Simulation summary

| Compound | Space group | Method | Average volume per atom [A^3/atom] | observed |
|---|---|---|---|---|
| rhombohedral K2Sn2O3 | R-3m | r2SCAN meta-GGA | 21 | volume 21.28 Å³/atom (diffraction) |